First-principles data

C1b MnNiSb (ε_[001] = +1.2%, uniaxial) was studied in TPSS, where its density of states within about 0.2 eV of the Fermi energy equals 0.237 states/eV per atom, its average band velocity magnitude at EF equals 8.327 10⁵ m/s, its spin polarization around the Fermi energy equals 94.80 % and its largest on-site spin moment equals 3.695 μ_B. Measurements on unstrained MnNiSb (F-43m) find an ordered moment of 3.85 μB (for Mn, XMCD sum rules).

RhCu5Al2 [R-3m] was studied in r2SCAN, where its density of states within about 0.2 eV of the Fermi energy equals 0.288 states/eV per atom.

NbSiC2 [P63mc] was studied in rSCAN, where its density of states within about 0.2 eV of the Fermi energy equals 0.392 states/eV per atom.

Within PBEsol, ordered Si1.5Ge0.5C [Imm2] (-4.5% biaxial strain parallel to (001), zero out-of-plane strain) is found to have a density of states within about 0.2 eV of the Fermi energy of 0.133 states/eV per atom and an average in-plane stress (tensile positive) of -20.10 GPa.

CuSnO2 (copper tin oxide) [P4/nmm] was studied in LDA, where its density of states within about 0.2 eV of the Fermi energy equals 0.360 states/eV per atom.

intermetallic MoAl2 [I4/mmm] was studied in PBE, where its density of states within about 0.2 eV of the Fermi energy equals 0.953 states/eV per atom and its average band velocity magnitude at EF equals 3.020 10⁵ m/s.

Within r2SCAN, Sb2GaP2As [P3m1] is found to have a density of states within about 0.2 eV of the Fermi energy of 0.181 states/eV per atom.

Within r2SCAN+D3(BJ)-ATM+SOC, Sn2SSe2Te [P3m1] is found to have a density of states within about 0.2 eV of the Fermi energy of 0.443 states/eV per atom.

Within PBE, HfWTe8 (hafnium tungsten telluride) [P422] is found to have a density of states within about 0.2 eV of the Fermi energy of 0.308 states/eV per atom.

A sheet of SrZrTe6 was studied in AM05, where its density of states within about 0.2 eV of the Fermi energy equals 0.383 states/eV per atom.

IrO2 (iridium oxide) [P42/mnm] (-2% (110) biaxial strain) was studied in optB88-vdW, where its density of states within about 0.2 eV of the Fermi energy equals 0.477 states/eV per atom.

CdCu2GeO4 [I4mm] was studied in MS2, where its density of states within about 0.2 eV of the Fermi energy equals 0.377 states/eV per atom.

Lu2GaP3 (lutetium gallium phosphide) [P-6m2] was studied in PBE (remark: doubtful), where its density of states within about 0.2 eV of the Fermi energy equals 0.236 states/eV per atom.

Within LDA, B2NSb [P-3m1] is found to have a density of states within about 0.2 eV of the Fermi energy of 0.218 states/eV per atom.

WAl3N4 (tungsten aluminum nitride) [P-6m2] was studied in LDA (VWN), where its density of states within about 0.2 eV of the Fermi energy equals 0.204 states/eV per atom.

Within PBE+D3(BJ), ReWSSe3 [P3m1] (at 4 gigapascals) is found to have a density of states within about 0.2 eV of the Fermi energy of 0.506 states/eV per atom and a largest on-site spin moment of 0.000 μ_B.